First-principles data

Formula  Space group  System  Method  Remark  Result  lab value
trigonal V₄Mo₃Co₂  P3̄m1, No. 164  external pressure of 8 GPa  MS1  -  average DOS within approximately ±0.2 eV of the Fermi level 1.093 states/eV per atom  -
hexagonal ditantalum nitride  P3̄1m, No. 162  uniaxially strained by +2.4% along [11̄00]  r2SCAN  -  a 5.377 angstrom; lattice parameter c 4.901 angstrom; calculated density 15.50 g/cm3; mean nearest-neighbour (NN) spacing 2.139 angstrom; minimum distance from Ta to its nearest neighbors 2.120 angstrom; maximum distance from Ta to its first-shell neighbors 2.185 angstrom  unstrained Ta2N (P-31m): a = 5.285, c = 4.919 Å; unstrained Ta2N (hexagonal): density = 15.8 g/cm³
orthorhombic Zr₄IrRhCo₂  Amm2, No. 38  -  HSE06  -  calculated energy band gap 0.00 eV  -
Zr2NiS4  Cm  -1.5% uniaxial strain along [010]  BEEF-vdW  -  atomic volume 19.6 Å³ per atom  -
Ga2Mg5Bi  I4/mmm  +1.6% biaxial strain in the (001) plane  PBEsol  -  average DOS within approximately ±0.2 eV of the Fermi level 0.416 states/eV per atom; E_strained − E_unstrained 2.595 meV per atom; average in-plane normal stress (+ tensile, − compressive) 1.052 GPa  -
cubic YAl₁₂  Fm3̄m, No. 225  -  PET-MAD-S 1.6 (machine-learned potential)  -  incompressibility 53 GPa  -
tetragonal La₂Cu₃Al₄Ge  P4̄m2, No. 115  -  r2SCAN  -  atomic volume 19.0 Å³ per atom  -
AuSnAs  C2  -  TM  doubtful: it relaxed to a cell whose proportions differ from the given one's by over 8%  atomic volume 23.4 Å³ per atom  -
rhombohedral silver gallium sulfide  R3̄m, No. 166  applied [112̄0]–[11̄00] shear of +1.5%  PBEsol  -  E_strained − E_unstrained 0.380 meV per atom; shearing stress (τ) 0.485 GPa  -
monoclinic TaNb₅C₃Se₆  Cm, No. 8  -  PET-OMat-S (machine-learned potential)  doubtful: it includes the strain energy of another functional's geometry  formation enthalpy -0.78 eV per atom  -
rhombohedral AsTe₂  R3̄m, No. 166  -  r²SCAN+D4  -  average DOS within approximately ±0.2 eV of the Fermi level 0.753 states/eV per atom  -
monoclinic ordered Sr₀.₅Ca₀.₅LaAgS₃  Pm, No. 6  -  HSE06  -  calculated energy band gap 2.20 eV  -
monoclinic MgAl₂Se₂Te₂  C2, No. 5  -  PET-MAD-S 1.6 (machine-learned potential)  -  atomic volume 29.1 Å³ per atom  -
orthorhombic C₃H₂₀N₄O₁₀  Fmm2, No. 42  external pressure of 2 GPa  r²SCAN+D3(BJ)-ATM  -  atomic volume 7.4 Å³ per atom  C3H20N4O10 (Fmm2) at ambient pressure: volume = 8.10 Å³/atom (diffraction)
trigonal Gd₂CN₂O₂  P3̄m1, No. 164  +1.6% equibiaxial strain in (0001), other strain components zero  PBEsol  -  magnetic moment 2.00 μ_B/atom  -
MgCdGe2O4  Pmm2  -  rev-vdW-DF2  -  extinction coefficient κ (λ = 193 nm) 1.254  -
trigonal Au₇Ni₂Sn₂Sb  P3̄m1, No. 164  -  PBEsol  -  formation enthalpy 0.02 eV per atom  -
cubic NaSrCoH₆  F4̄3m, No. 216  -  PBEsol  -  electron band mass 0.71 m0  -
tetragonal FePt₆In  P4/mmm, No. 123  -  PET-OMat-S (machine-learned potential)  -  shear modulus (VRH average) 58.02 GPa; Hill Young's modulus E_H 158.6 GPa; elastic stiffness constant C11 251.8 GPa; elastic stiffness constant C12 169.8 GPa; elastic stiffness constant C13 172.1 GPa; elastic stiffness constant C33 251.6 GPa  -
Sb2O3  Pmmn  -  HSE06@PBE  -  calculated direct band gap 2.046 eV  Sb2O3 (Pccn): optical gap = 3.32 eV (taking the transition as direct, at an unstated temperature, by diffuse reflectance, on a powder)
cubic Ti₃Mg  Pm3̄m, No. 221  -  EAM (force field)  without LO-TO splitting  maximum zone-center phonon frequency (no LO-TO splitting) 341 cm⁻¹  -
HfZr2S4Se2  P-3m1  -  MACE-MPA-0+D3(BJ) (machine-learned potential)  without LO-TO splitting  maximum zone-center phonon frequency (no LO-TO splitting) 324 cm⁻¹  -
hexagonal Re₃Se₂Te₄  P6̄m2, No. 187  -  LDA  -  magnetic moment 0.00 μ_B/atom  -
orthorhombic perovskite bismuth indate  Pna2₁, No. 33  -  r2SCAN  -  a 5.979 angstrom; cell length b 5.637 angstrom; lattice parameter c 8.414 angstrom; calculated density 8.708 g/cm3; mean nearest-neighbour (NN) spacing 2.164 angstrom; minimum distance from O to its nearest neighbors 2.142 angstrom  a = 5.955, b = 5.602, c = 8.386 Å (diffraction, on the paper's own axes)